Calculated properties

Calculations on ScAlO₃ [R3c] with DFT (LDA) yield a bulk modulus of 195 GPa. As measured, ScAlO3 (Pnma) has a bulk modulus of 218 GPa (isothermal equation of state from diffraction to 5.2 GPa).
Calculations on RbKMnF₄ [I4mm] ((100) biaxial strain, ε_∥ = +3%, ε_⊥ = 0) with DFT-PBE yield an electron effective mass of 0.52 m_e.
Calculations on CdPbO₂ [P4mm] (pressurized to 3 GPa) with HSE06@PBE yield a calculated smallest direct gap of 2.655 eV.
Calculations on BaSrTi₂O₆ [I4mm] (-2.4% (001) biaxial strain) with DFT-r2SCAN yield a lattice constant a of 5.454 Å, a lattice constant c of 8.268 Å, a density of 5.627 g/cm³, a mean distance to the nearest neighbour of 2.053 Å, a shortest distance from O to its first shell of neighbours of 1.842 Å and a longest distance from O to its first shell of neighbours of 2.292 Å.
Calculations on TaReSe₄ [P-6m2] (pressurized to 1 GPa) with PBE+D3(BJ) yield a volume of 19.9 Å³/atom.
With DFT-PBE, we obtain for ordered Cd₀.₅Zn₀.₅Te [R3m] (pressurized to 0.5 GPa) a change in volume of -1.258 %.
With DFT (LDA), we obtain for ScAlN2 [R-3m] a volume of 9.5 Å³/atom.
With vdW-DF2, we obtain for ScIn₂AlO₆ [R3] (remark: doubtful) a hole mass (harmonic mean over directions) of 2.207 m_e.
With GW (G0W0 from PBE), we obtain for Ga2PAs [P3m1] (-2% biaxial strain in the (10-10) plane) a calculated band gap of 1.38 eV. In experiments on unstrained Ga2PAs (alloy, F-43m), the band gap is 2.0 eV (300 K).
With DFT-PBE, we obtain for CuNi [P-6m2] (at 2.5 GPa) a lattice constant a of 2.499 Å, a lattice constant c of 4.153 Å, a density of 9.036 g/cm³, a mean distance to the nearest neighbour of 2.499 Å, a shortest distance from Ni to its first shell of neighbours of 2.499 Å and a longest distance from Ni to its first shell of neighbours of 2.529 Å.
With PBE+rVV10L, we obtain for CdBeSSe [R3m] an electron effective mass of 0.16 m_e.
Calculations on HfWO₅ [I4mm] (pressurized to 4.5 GPa) with DFT-PBE yield a lattice constant a of 5.311 Å, a lattice constant c of 9.423 Å, a density of 5.528 g/cm³, a mean distance to the nearest neighbour of 1.862 Å, a shortest distance from O to its first shell of neighbours of 1.808 Å and a longest distance from O to its first shell of neighbours of 2.008 Å.
Calculations on chalcopyrite MgSiAs₂ with HSE06@PBE yield a calculated smallest direct gap of 1.845 eV. In experiments on it, the band gap is 1.83 eV.
With DFT-PBE, we obtain for La₂ScAlO₆ [I4/m] a hole mass (harmonic mean over directions) of 1.070 m_e.
With DFT-PBEsol, we obtain for CuGaOTe [P3m1] (pressurized to 3 GPa) a density of states within about 0.2 eV of the Fermi level of 0.480 states/eV per atom and a mean Fermi velocity of 4.537 10⁵ m/s.
With MACE-MPA-0 (machine-learned potential), we obtain for LaAs₃O₈ [Cm] a volume of 13.7 Å³/atom.
Calculations on B₈N₆PAs [Pmm2] (pressurized to 3 GPa) with PBE+D3(BJ) yield a volume of 9.9 Å³/atom.
With vdW-DF-C09, we obtain for InBNSb [P3m1] (+2.4% (0001) biaxial strain) a density of states within about 0.2 eV of the Fermi level of 0.134 states/eV per atom, an energy relative to the unstrained cell of 13.22 meV/atom and a mean in-plane stress, positive in tension of 4.697 GPa.
With PET-MAD-S 1.6 (machine-learned potential), we obtain for HfN [F-43m] an energy relative to the rocksalt structure of 250.2 meV/atom.
Calculations on ordered W₀.₅Mo₀.₅S₂ [Pm] with GFN1-xTB (tight binding) yield a hole mass (harmonic mean over directions) of 0.754 m_e.
With rev-vdW-DF2, we obtain for TiPt₄Te₆Se₄ [P3m1] (+2.4% (0001) biaxial strain) a volume of 24.1 Å³/atom.
With DFT-PBEsol, we obtain for CoNiTi₂O₆ [R3] (remark: not the ground state) a magnetic moment of 0.50 μB/atom.
Calculations on RuAl₂Co [Fm-3m] with AM05 yield a mean Fermi velocity of 4.582 10⁵ m/s.
Calculations on tetragonal rutile VO₂ with DFT-PBE yield a magnetic moment of 0.33 μB/atom.